## Co3 Fe1 Mn1 Ni3 (Pmm2), in the MnFePd3Ni3 lattice
vdW-DF results
magnetic moment: 1.6 μB per atom

## Co2 Fe1 Ni1 (P4/mmm), in the FePt2Ni lattice
DFT-PBE results
magnetic moment: 1.8 μB per atom

## Li2NiMn3O8 (R-3m), -0.5% biaxial strain in the (0001) plane
DFT-HSE06 results
remark: not the ground state
magnetic moment: 0.8 μB per atom
measured: unstrained LiNi0.5Mn1.5O4 (cation-ordered cubic spinel, P4332): saturation moment per atom = 0.4571 μB (powder, 2 K, VSM magnetization isotherm)

## Ni1 Si3 Y2 (P6/mmm)
DFT-PBE results
magnetic moment: 0.0 μB per atom

## fcc Ni
DFT (LDA) results
magnetic moment: 0.6 μB per atom
measured: saturation moment per atom = 0.605 μB

## Ag23 Gd6 Ge1 (Fm-3m)
PBE+U results
magnetic moment: 1.5 μB per atom

## As1 Mn3 Ni3 P2 (P-6)
DFT-PBEsol results
remark: not the ground state
magnetic moment: 0.8 μB per atom

## InSbNi2O6 (R3), +2% biaxial strain in the (0001) plane
HSEsol results
magnetic moment: 0.0 μB per atom

## Fe2 H2 Th1 (P6/mmm)
optB86b-vdW results
magnetic moment: 0.8 μB per atom

## Al1 Eu2 Na1 P2 (Ibam)
PBE+U results
magnetic moment: 0.0 μB per atom

## Mn4 P1 Zr9 (Cmcm)
DFT-PBE results
magnetic moment: 0.0 μB per atom

## Co1 Rh1 (P3m1), +2.4% biaxial strain parallel to (0001)
rSCAN results
magnetic moment: 1.3 μB per atom